Calculated properties

## RbV₄O₁₀ in C2/m
r2SCAN results
formation energy: -2.55 eV/atom

## Fe7Ge4 in Cmcm
r2SCAN results
formation energy: 0.03 eV/atom

## ordered Ba₀.₈Sr₀.₂O in I4/m
HSE06 results
calculated least direct gap: 3.49 eV

## NdGaC in C2/m
r2SCAN results
remark: 4f moments left out
magnetic moment: 0.00 μB/atom

## YPt₈As₂ in C2/m
r2SCAN results
volume: 17.1 Å³/atom

## BaZnBe2O4 in P-62c, (20-23) surface
r2SCAN results
surface energy: 1.02 J/m2

## GdCdSn in P6̄2m, (112̄1) surface plane
r2SCAN results
surface energy: 0.71 J/m2

## rubidium tetraperoxoniobate in I4̄2m
r2SCANh results
static dielectric constant: 8.2

## CaFe2O4-type strontium indate
HSE06 results
calculated least direct gap: 3.57 eV
calculated band gap with spin-orbit coupling: 3.52 eV
expt.: band gap = 3.67 eV (orthorhombic, powder, diffuse reflectance)

## Ba₄SiBr₄ in C2/m
HSE06 results
volume: 44.4 Å³/atom

## Mg₂GaPN₄ in Pc, temperature: 600, bands: hse06, carriers: electrons, doping: 19
r2SCAN's bands fitted to HSE06's (with spin-orbit coupling) results
band gap of the bands used, in HSE06 with spin-orbit coupling: 4.83 eV

## Nd₃Mg₄Ge in I4/mcm
r2SCAN results
formation energy: -0.20 eV/atom

## CaAl2As2 in R-3m
r2SCAN results
volume: 23.3 Å³/atom

## Li2NiSiO4 in Pmn21
r2SCAN+U results
density: 3.42 g/cm³
energy above competing phases: 34 meV/atom

## Ag₃InGa₂Se₆ in I4̄, (1 0 5) surface plane
r2SCAN+rVV10 results
surface energy: 0.50 J/m2

## ScZr4N4 in C2/m, spin-orbit: if heavy
r2SCAN with the coupling to phonons results
Sommerfeld coefficient γ in r2SCAN, with any correction for spin-orbit coupling: 14.99 mJ/(mol K²)